Task: estimate the DD-RSH-CAM result for a neutral Bi vacancy in BiSO (space group I4/mmm) (30-atom cell).
Answer: calculated energy gap between occupied and unoccupied states 0.000 eV

Q: What does DFT (PBEsol) give for the (100) surface of SrIn2I4 (space group C2/m) (6.1 Å film)?
A: The surface energy per unit area is 0.06 J/m².

Q: What does DFT (PBEsol) give for a neutral oxygen vacancy (next to 1 Co and 1 Ge) in melilite-type Ba2CoGe2O7 (24-atom cell, chemical potentials of the pure elements)?
A: The energy of formation is 3.58 eV.

Task: estimate the DFT (PBEsol) result for Hg substituting for Zn in Ba3Zn2Sn2 (space group C2/m) (1 in 8).
Answer: average DOS within approximately ±0.4 eV of the Fermi level 0.661 states/eV per atom

Task: estimate the DFT (PBEsol) result for a monoclinic Zr8N2O(010) slab (space group C2/m, no. 12) (3.8-Å-thick slab).
Answer: surface energy per unit area 2.20 J/m²

Task: estimate the r²SCAN+rVV10 result for tetragonal CsIBrF (space group I4/mmm, no. 139).
Answer: cell volume per atom 34.4 Å3/atom

Q: What does hybrid DFT (HSE06) give for a (110) film of CsSnS3 (about 7 Å thick, with Te for the outermost S)?
A: The calculated E_g (direct) is 2.529 eV.

Task: estimate the DFT (r2SCAN) result for sulfur at the oxygen position (next to 2 Al and 1 Ru) in monoclinic RuAlO4 (space group P21/c, no. 14) (1 out of 24) (remark: doubtful: the cells may be in different spin or electronic states, so their differences needn't come from the stated change).
Answer: average DOS within approximately ±0.4 eV of the Fermi level 0.219 states/eV per atom, spin polarization P close to the Fermi level -16.14 %, total spin moment m_s of the cell 6.019 Bohr magnetons and maximum atom-resolved spin moment 1.617 Bohr magnetons

Q: What does DFT (PBEsol) give for a neutral copper vacancy in orthorhombic La2Pd2Cu (space group Immm, no. 71) (40-atom cell, chemical potentials of the pure elements)?
A: The energy of formation is 1.03 eV.

Q: What does SevenNet-0 (machine-learned potential) give for Rb3IrO4 (space group I4/mmm)?
A: The single-crystal elastic constant C44 is 6.64 GPa and the ν (Hill average) is 0.316.

Q: What does r²SCAN-L give for cubic Ti3Bi (space group Pm-3n, no. 223)?
A: The average DOS within approximately ±0.4 eV of the Fermi level is 1.499 states/eV per atom.

Task: estimate the SevenNet-0 (machine-learned potential) result for a neutral nickel-on-copper antisite defect (next to 8 Cu and 2 Ni) in triclinic LaNiCu11 (space group P-1, no. 2) (26-atom cell, chemical potentials of the pure elements).
Answer: energy of formation -0.14 eV

Q: What does hybrid DFT (HSE06) give for an orthorhombic Pt4Pd5Zn(110) slab (space group Pmmm, no. 47) (9.0-Å-thick slab) (remark: doubtful: it includes the strain energy of another functional's geometry)?
A: The surface energy per unit area is 1.42 J/m².

Task: estimate the r²SCAN+D3(BJ)-ATM+SOC result for a neutral indium vacancy (site 2 of 5) in trigonal In5GaSe6 (space group P3m1, no. 156) (36-atom cell, chemical potentials of the pure elements) (remark: doubtful).
Answer: energy of formation 2.91 eV

Q: What does HISS give for zirconium at the strontium position in tetragonal SrPdAgSi2 (space group I-4m2, no. 119) (1 out of 5)?
A: The average DOS within approximately ±0.4 eV of the Fermi level is 0.293 states/eV per atom.

Q: What does AM05 give for MnFe2CuTe4 (space group P-42m) (remark: not the ground state)?
A: The calculated band gap is 0.00 eV.

Task: estimate the OFR2 result for arsenic at the silicon position (site 5 of 5) in trigonal CoPtNi2Si5 (space group P3m1, no. 156) (1 out of 20).
Answer: average DOS within approximately ±0.4 eV of the Fermi level 0.388 states/eV per atom

Task: estimate the PET-OMat-S (machine-learned potential) result for Ca2Mg10Al3Ga (space group C2).
Answer: cell volume per atom 23.7 Å3/atom

Task: estimate the PET-OMAD-S (machine-learned potential) result for orthorhombic Sn3CdTe4 (space group Cmmm, no. 65).
Answer: cell volume per atom 29.8 Å3/atom

Q: What does N12 give for hydrogen at the oxygen position in zircon LuVO4 (1 out of 24)?
A: The total spin moment m_s of the cell is 1 Bohr magnetons and the maximum atom-resolved spin moment is 0.806 Bohr magnetons.

Q: What does M06-SX give for In2Ga4Te3SSe2 (space group Cm)?
A: The calculated band gap is 1.96 eV.

Q: What does DFT (r2SCAN) give for the neutral carbon interstitial in orthorhombic AgCu7 (space group Cmmm, no. 65) (32-atom host supercell)?
A: The largest atomic shift in the host crystal is 0.136 angstrom.

Experiment gives bulk ZnTe (F-43m) a band gap of 2.26 eV (298 K).
Q: What does DFT (PBEsol) give for a tetragonal ZnTe(100) slab (space group P42/mnm, no. 136) (7.4-Å-thick slab)?
A: The calculated band gap is 0.83 eV.

Task: estimate the hybrid DFT (HSE06) result for an orthorhombic ordered Cd0.8Hg0.2Se0.2Te0.8(100) slab (space group Imm2, no. 44) (9.1-Å-thick slab).
Answer: surface energy per unit area 0.20 J/m²

Task: estimate the DFT (PBEsol) result for platinum at the indium position in wolframite InTaO4 (space group P2/c, no. 13) (dopant: Pt, 12.5%) (remark: doubtful).
Answer: calculated maximum gap around the Fermi energy 1.381 eV

Q: What does vdW-DF-cx give for a trigonal Co2NiCu3(11-20) slab (space group P3m1, no. 156) (4.9-Å-thick slab)?
A: The magnetic moment per atom is 0.67 Bohr magnetons per atom.

Measurements on BaLa2MnS5 (I4/mcm) find an ordered moment of 4.21 μB (for Mn, 7 K, powder neutron diffraction).
Q: What does DFT (PBEsol) give for tetragonal BaLa2MnS5 (space group I4/mcm, no. 140) (remark: not the ground state)?
A: The maximum atom-resolved spin moment is 3.804 Bohr magnetons.

Experiment gives undoped SnTe (rock-salt, Fm-3m) a band gap of 0.3 eV (0 K, direct).
Task: estimate the r²SCANh result for S substituting for Te in rock-salt SnTe (space group Fm-3m) (6.25% S).
Answer: calculated maximum gap around the Fermi energy 0.485 eV

Task: estimate the AM05 result for a neutral zirconium-on-silver antisite defect (site 1 of 2) in monoclinic K2Ag2ZrS4 (space group C2, no. 5) (36-atom host supercell).
Answer: total spin moment m_s of the cell 1 Bohr magnetons and maximum atom-resolved spin moment 0.359 Bohr magnetons

Task: estimate the TM result for LaHfSbO6 (space group P312) (remark: doubtful).
Answer: harmonic mean of the directional hole effective masses 3.353 m0

Task: estimate the hybrid DFT (HSE06) result for a tetragonal VPd(110) slab (space group P4/mmm, no. 123) (9.4-Å-thick slab).
Answer: calculated band gap 0.00 eV

Q: What does MACE-MPA-0 (machine-learned potential) give for a tetragonal Y3Pt2Ni(101) slab (space group P4/mmm, no. 123) (13.0-Å-thick slab)?
A: The surface energy per unit area is 1.22 J/m².